DFT results

HfTeO₄ in #65
functional: GGA-PBEsol
calculated minimum vertical band gap: 1.732 eV

β-BiI in C2/m
functional: HSE06@PBE
calculated minimum vertical band gap: 0.919 eV
experimental value: band gap 0.09 eV (ARPES)

HfPtSSe₃, ultrathin sheet
functional: HSE06 hybrid DFT
calculated minimum vertical band gap: 1.487 eV

CdTeMoO₆ in #113, +2.4% biaxial strain in the (001) plane, other dimensions held
functional: HSE06@PBE
calculated minimum vertical band gap: 4.738 eV
experimental value: unstrained CdTeMoO6 (tetragonal, P-421m): band gap 3.59 eV

rock-salt CaSe in Fm-3m
functional: GLLB-SC
calculated minimum vertical band gap: 5.007 eV
experimental value: smallest direct gap 4.9 eV (at an unstated temperature)

lanthanum lutetium aluminum oxide LaLuAl₂O₆ in #155
functional: GGA-PBE
calculated minimum vertical band gap: 4.886 eV

Ge₃SiO₈ in #5, +2% biaxial strain in the (001) plane, other dimensions held
functional: HSE06@PBE
calculated minimum vertical band gap: 5.737 eV

lead zirconium oxide (PbZrO₃) in #38
functional: HSE06 hybrid DFT
calculated minimum vertical band gap: 4.007 eV